| compound | case | theory | remark | highest-frequency Γ mode without LO–TO splitting [cm⁻¹] | experiment |
|---|---|---|---|---|---|
| zinc blende OZn | -0.8% uniaxial strain parallel to [111] | rigid-ion Morse (force field) | without LO-TO splitting | 477 | OZn (P63mc): highest zone-centre phonon 552 cm⁻¹ (the silent B1 mode, at 10 K, by inelastic neutron scattering, on a single crystal) |